DFT results

According to PET-OMat-S (machine-learned potential), Al2 Be2 Ni1 Zn1 (Pm) has a V/N of 13.2 A^3/atom.
At the DFT (PBEsol) level, Ge1 Si7 V1 W3 (Cm) shows a V/N of 13.4 A^3/atom.
At the PET-OMAD-S (machine-learned potential) level, ordered Sn$_{0.25}$Si$_{0.25}$Ge$_{0.5}$ (Pm) (uniaxial [001] strain of +1%) shows a V/N of 24.7 A^3/atom.
At the BLYP level, AlB2-type zirconium diboride shows a V/N of 10.6 A^3/atom. When it is measured, the volume is 10.18 Å³/atom (diffraction).
At the DFT (r2SCAN) level, Al1 Ca1 Ga1 Se4 (I$\bar{4}$) shows a V/N of 26.9 A^3/atom.
At the SevenNet-0 (machine-learned potential) level, MoCoCu2 (Amm2) shows a V/N of 12.6 A^3/atom.
At the DFT (PBEsol) level, cadmium metastannate (CdSnO$_{3}$) (Pca2$_{1}$) shows a V/N of 12.4 A^3/atom.
According to DFT (r2SCAN), Si1 Ti1 Y1 (P4/nmm) (remark: doubtful: the cells may be in different spin or electronic states, so their differences needn't come from the stated change) has a V/N of 20.7 A^3/atom.